Computed values

Co₆Ta₇ in R3̄m, No. 166, -1% biaxial strain in the (0001) plane; PBEsol+DMFT; long-time d-shell moment in the paramagnet (maximum over sites) 0.165 μB; largest unscreened (instantaneous) d-shell local moment 1.462 μB; mass enhancement m*/m 1.192
GaHg₂NaS₄ in C2, No. 5; evGW0@r²SCAN; theoretical energy band gap 1.94 eV
Bi2TeO6 in Cmce, at 3 GPa; r²SCAN; lattice parameter along the a axis 5.351 Å; unit-cell edge length b 16.40 Å; unit-cell parameter c 5.369 Å; theoretical density 9.042 g/cm3; average distance from each atom to its closest neighbor 2.054 Å; minimum first-shell coordination distance d_min of Te 1.864 Å
C₅Hf₃In₂NY in P1, No. 1; PET-OMAD-S (machine-learned potential); lowest q = 0 optical phonon frequency ν_opt (minus sign if imaginary) 92.37 cm-1
ordered Ta₀.₅Nb₀.₅C in P6̄m2, No. 187, at 10 GPa; PBEsol; mean atomic volume 10.7 A^3/atom
Mg4IrNiIn2 in P-6m2; HSE06; mean atomic volume 18.9 A^3/atom
YAgAl in P-62m; N12; mean atomic volume 20.8 A^3/atom
6H-SZn; SevenNet-l3i5 (machine-learned potential); mean atomic volume 20.2 A^3/atom [measured: SZn (16-layer polytype, P63mc): volume = 19.78 Å³/atom (diffraction)]
Co₂LaP in Cmmm, No. 65, spins ferromagnetic; r²SCAN; net spin moment 0.19 Bohr magnetons per atom
F₂Xe in I4/mmm, No. 139, +0.75% uniaxial strain along [001]; DD-PBE0; theoretical smallest direct gap 7.296 eV
Mo₂O₈PbTl₂ in R3̄m, No. 166; r²SCAN; mean atomic volume 17.5 A^3/atom
Cd₆HgS₃Te₄ in R3m, No. 160; HSE06; theoretical smallest direct gap 0.497 eV
Ba₂PdTe in R3̄m, No. 166; r²SCAN; B0 30 GPa
Sc4AsSe3 in Cmmm; SevenNet-l3i5 (machine-learned potential); G_Hill 37.38 GPa; VRH Young's modulus 98.15 GPa; Hill-averaged Poisson ratio 0.313; aggregate compressional wave velocity VP 5.262 km s⁻¹; transverse wave speed cT in a polycrystalline solid 2.746 km s⁻¹; Debye temperature (elastic) 333.7 K
BMo₂Sn in R3m, No. 160; RPA@r²SCAN; E_f -0.13 eV atom⁻¹
Co₃Ir₃Mo₂ in Pm, No. 6; PET-OMat-S (machine-learned potential); G_Hill 139.8 GPa; VRH Young's modulus 357.8 GPa; Hill-averaged Poisson ratio 0.279; aggregate compressional wave velocity VP 5.548 km s⁻¹; transverse wave speed cT in a polycrystalline solid 3.070 km s⁻¹; Debye temperature (elastic) 430.6 K
Pb2ZrSnO6 in P4/mmm; LAK; mean atomic volume 14.4 A^3/atom
Cu₂RhTi in I4/mmm, No. 139, +3% uniaxial strain along [100]; LDA (VWN); density of electronic states g(E) within roughly 0.2 eV on either side of the Fermi level 0.436 states/eV per atom; average band velocity magnitude at EF 3.687 10⁵ m/s
GeNi₄ in P1̄, No. 2, on the lattice of Pd4Ge; PBEsol; density of electronic states g(E) within roughly 0.2 eV on either side of the Fermi level 1.668 states/eV per atom
F₃O₃Tl₃W in R3, No. 146, at 4 GPa; r²SCAN; electron effective mass m* 0.73 m_e
CuAu-ordered In₀.₅Ga₀.₅P in P4̄m2, No. 115, +2.4% biaxial strain in the (001) plane; mBJ; electron effective mass m* 0.15 m_e [measured: In0.5Ga0.5P (alloy, F-43m): electron mass = 0.092 m_e (film, optically detected cyclotron resonance)]
FeHfLiO₆Ti in R3, No. 146; LDA; largest atomic spin magnetic moment 3.673 μB
Li2HgSiS2Se2 in Fmm2; HSE06; theoretical energy band gap 2.30 eV
CoGe in P6₃/mmc, No. 194; r²SCAN (remark: doubtful); average band velocity magnitude at EF 5.148 10⁵ m/s